DFT results

* FeN (I4/mmm): HSE03 net spin moment 0.00 μ_B/atom
* Mn$_2$Fe$_2$HfZrSi$_4$ (C222), +5.4% [010]/[001] shear strain: DFT (r2SCAN) net spin moment 0.97 μ_B/atom
* Na2LiFe3O6 (C2/m): optPBE-vdW net spin moment 1.19 μ_B/atom
* MoMnIrNi (Pmmm): PBEsol+SOC (remark: doubtful) net spin moment 0.41 μ_B/atom
* Ti$_4$S$_3$O$_3$ (C2): DFT (LDA) net spin moment 0.02 μ_B/atom
* TiAlO3 (R-3, rhombohedral): DFT (LDA) net spin moment 0.20 μ_B/atom
* TiNbMoCo (F$\bar{4}$3m): DFT (LDA) net spin moment 0.00 μ_B/atom
* NiSiO$_3$ (R$\bar{3}$): DFT (r2SCAN) net spin moment 0.40 μ_B/atom
* Mn6InGaC2 (Fm-3m), +2% uniaxial strain along [001]: SCAN+rVV10 net spin moment 1.97 μ_B/atom
* Ta$_3$Co$_2$In$_3$ (P$\bar{6}$2m): BLYP net spin moment 0.22 μ_B/atom
* Co$_2$AuSn$_2$ (P3m1), pressure: 3 GPa: DFT (r2SCAN) net spin moment 0.43 μ_B/atom
* Hf$_2$CrN$_3$ (Immm): DFT (r2SCAN) net spin moment 0.43 μ_B/atom
* Ni$_2$AuAg (Fm$\bar{3}$m), lattice fixed to that of Ni$_2$AuSn: BEEF-vdW net spin moment 0.13 μ_B/atom
* CrGa$_2$S$_4$ (P$\bar{3}$m1): DFT (r2SCAN) net spin moment 0.56 μ_B/atom
* FeSi (P6/mmm), on the lattice of FeGe: hybrid DFT (HSE06) net spin moment 1.30 μ_B/atom [experiment: unstrained FeSi (phase not stated): saturation moment per atom 0.1 μB (5 K, disordered alloy, per Fe atom, magnetisation measurements)]
* VClBr$_3$ (Pmn2$_1$), pressure: 3 GPa: sX-LDA net spin moment 0.20 μ_B/atom
* GdNiAs (P6$_3$/mmc), lattice fixed to that of LaNiAs: PBEsol+U net spin moment 2.40 μ_B/atom
* MoBr$_3$ (R$\bar{3}$c): PBE0 (remark: not the ground state) net spin moment 0.75 μ_B/atom
* Hf2RuTiO8 (Cmmm), on the lattice of Hf2ZrTiO8: hybrid DFT (HSE06) net spin moment 0.17 μ_B/atom
* MnIn (P6/mmm): DFT (LDA) net spin moment 1.45 μ_B/atom
* Cu2Sb-type MnAlGe (P4/nmm), ε$_{biax}$ = +1% in the (110) plane: DFT (LDA) net spin moment 0.67 μ_B/atom [experiment: MnAlGe (P4/nmm): net moment 0.567 μB/atom (extrapolated to 0 K, by magnetisation measurements, on a single crystal)]
* PbNi2Sn2O7 (I4/mmm), on the lattice of BaNi2Sn2O7: optPBE-vdW net spin moment 0.33 μ_B/atom
* NbCoSi (F$\bar{4}$3m), lattice fixed to that of VCoSi: DFT (r2SCAN) net spin moment 0.00 μ_B/atom
* FeBi$_2$ (Pnnm): BEEF-vdW net spin moment 0.56 μ_B/atom